1. Y4Sb3Se (Cmmm, no. 65): r2SCAN ΔHf -1.6 eV per atom
2. Rb2Se2O5 (P1): HSE06 theoretical band gap Eg 4.8 eV
3. Mo3Zn3N (Fd-3m, no. 227): r2SCANh theoretical band gap Eg 0.0 eV
4. MgIn8Ga16Al6PoO48 (C2, no. 5): HSEsol mean atomic volume 11 Å3/atom
5. ZrIr2Si2 (P4/nmm, no. 129): r2SCAN modulus of rigidity 65 GPa, Young's modulus E 178 GPa
6. La3Cu9Al2 (Immm, no. 71): r2SCAN density 7.04 g cm⁻³, energy above the convex hull of competing phases 47 meV atom⁻¹, cohesive energy 4.08 eV per atom, electronic density of states at the Fermi level N(EF) 0.53 per eV per atom
7. Li2SrPbO4(001) (I-42m, no. 121): r2SCAN (remark: may be polar) specific surface energy 1.6 J m⁻²
8. scandium oxyorthosilicate (Sc2SiO5) (C2/c, no. 15), elements: metals: r2SCAN lowest antisite pair formation energy 3.06 eV
9. Ag2MgSiS4 (I-42m, no. 121): r2SCAN net magnetization 0.0 μB per atom
10. barium orthogermanate (Ba2GeO4) (Pnma, no. 62): HSE06 theoretical direct band gap 5.94 eV
11. Cd2GeAs4 (Pnma, no. 62), point defect H_i: the study of a defect in HSE06 (with r2SCAN's lattice and size correction) HSE06 defect formation energy of interstitial hydrogen in the +1 charge state (Fermi level at the VBM, H2 gas reservoir) 1.14 eV
12. CuBe2GaTe4 (I-42m): HSEsol theoretical direct band gap 2.31 eV, density 5.67 g cm⁻³, energy above the convex hull of competing phases 17 meV atom⁻¹
13. Y3InO6 (R-3, no. 148), point defect In_Y: the study of a defect in DD-RSH-CAM (with r2SCAN's lattice and size correction) EC − ED (DD-RSH-CAM) 5.01 eV, EA − E_VBM of the defect (DD-RSH-CAM) 5.75 eV, DD-RSH-CAM depth of the defect's deepest level from the nearer band edge 1.56 eV
14. AgSbSe (C2/m): r2SCAN+rVV10 density 6.80 g cm⁻³, energy above the convex hull of competing phases 96 meV atom⁻¹, cohesive energy 2.95 eV per atom, electronic density of states at the Fermi level N(EF) 0.13 per eV per atom
15. K2Zn3Se4 (Ibam, no. 72): HSE06 theoretical band gap Eg 3.1 eV; vs experiment: K2Zn3Se4 (P2/c): band gap 3.0 eV (powder, diffuse reflectance)
16. La18Ni12O41 (Cm, no. 8), point defect B_i: r2SCAN (remark: may include the filling of a band) B binding energy (one added atom) 1.10 eV
17. Ca2Ge (Pnma): r2SCANh theoretical direct band gap 0.97 eV, theoretical band gap with SOC 0.96 eV, density 3.04 g cm⁻³, energy above the convex hull of competing phases 5 meV atom⁻¹
18. Ca3TlBi2 (Immm, no. 71): r2SCAN+rVV10 density 6.59 g cm⁻³, energy above the convex hull of competing phases -8 meV atom⁻¹, cohesive energy 3.23 eV per atom, electronic density of states at the Fermi level N(EF) 0.13 per eV per atom
19. L12 Pd3Au (Pm-3m, no. 221): r2SCAN (remark: the magnetic order is undecided) net magnetization 0.2 μB per atom
20. FeCo6 (R-3, no. 148), elements: metals: r2SCAN lowest antisite pair formation energy -0.05 eV
21. CsMo2TcS3 (P21/m): r2SCAN net magnetization 0.0 μB per atom
22. Hf2InN (P6_3/mmc, no. 194), point defect Cl_i: r2SCAN Cl binding energy (one added atom) -2.75 eV, excess volume of the cell with one added Cl atom over the pristine cell 20.5 Å3, total magnetic moment of the cell with one extra Cl atom relative to the pristine cell 0.00 μB
23. YMnSn2 (C2/m, no. 12): r2SCAN mean atomic volume 25 Å3/atom
24. Pt15AlSn4 (P4/mmm, no. 123): r2SCAN density 17.80 g cm⁻³, energy above the convex hull of competing phases 0 meV atom⁻¹, cohesive energy 5.55 eV per atom, electronic density of states at the Fermi level N(EF) 0.31 per eV per atom